Simulation summary

r2SCAN run on B19 TiAu, point defect Hf(Ti), 1 in 16 finished: energy of substitution = -0.01 eV
vdW-DF2 run on MgZn2Se2Te [Cm] finished: calculated E_gap = 1.23 eV
HSEsol run on Pb4GeSe5(110) surface [I4], 13.4 Å film finished: calculated E_gap = 1.45 eV; vs experimental value: bulk Pb4GeSe5 (alloy, Fm-3m): band gap 0.35 eV (300 K)
r2SCAN run on Si4C3Ge [Pmm2], point defect N(C) (site 2 of 2), 1 in 12 finished: unit-cell parameter a = 3.087 Å, lattice parameter b = 6.932 Å, c-axis length = 4.609 Å, mean dopant–neighbour distance over the 4 closest atoms = 2.026 Å, relative change in volume per atom = -0.156 %
BLYP run on Ta3TiVC5 [R3m], Hf substituting for Ta (site 3 of 3), 1 in 12 (remark: doubtful: the cells may differ in a second way, such as a distortion that only some of them made, so their differences needn't come from the stated change) finished: DOS within ~0.4 eV of EF = 0.338 states/eV per atom
r²SCAN+D3(BJ) run on Y3PdAuAgIn3 [P3], point defect V(Y)^×, 27-atom cell (remark: doubtful) finished: DOS within ~0.4 eV of EF = 0.481 states/eV per atom
PBEsol+DMFT run on ScFe2Al4 [I4/mmm], point defect Sc(Al)^×, 28-atom cell finished: largest screened d-shell local moment in the paramagnetic phase = 1.238 μB, maximum instantaneous local moment of a d shell = 2.054 μB
r2SCAN run on Nb3Si2 [P4/mbm] finished: DOS within ~0.4 eV of EF = 0.543 states/eV per atom
r²SCAN+SOC run on Nb3GaC2 [P63/mmc], point defect Hf(Nb) (3-fold site), 1 in 24 (remark: doubtful: it includes the strain energy of another functional's geometry) finished: energy of substitution = -0.47 eV
r2SCAN run on SrAg2Zn [R-3m] finished: E_f = -0.22 eV/atom
PET-MAD-S 1.6 (machine-learned potential) run on Sc2GaSn3 [I41/amd] finished: elastic constant C44 = 41.22 GPa, Poisson's ratio νH in the Hill approximation = 0.243, polycrystalline longitudinal sound velocity = 4.207 km s⁻¹, speed of sound (shear waves, polycrystal) = 2.451 km s⁻¹, elastic Debye temperature θD = 288.2 K
r2SCAN run on LaAu [Pnma] finished: DOS within ~0.2 eV of EF = 0.783 states/eV per atom
r2SCAN run on spinel nickel germanate, point defect Si(Ni), 1 in 8 finished: cell spin magnetic moment = 14 μB, maximum local spin moment = 1.665 μB
r2SCAN run on ScCr2Pd9 [P4/mmm], point defect Pd(Sc)^×, 48-atom cell, from the pure elements (remark: not the ground state) finished: defect formation energy = 3.35 eV
vdW-DF-C09 run on BaIrNiAs2 [I-4m2], neutral Ni interstitial, 25-atom cell, from the pure elements (remark: doubtful: it includes the strain energy of another functional's geometry) finished: defect formation energy = 1.03 eV
PET-OMat-S (machine-learned potential) run on IrCoGa2(110) surface [P4/mmm], 6.3 Å film finished: surface formation energy = 1.27 J/m²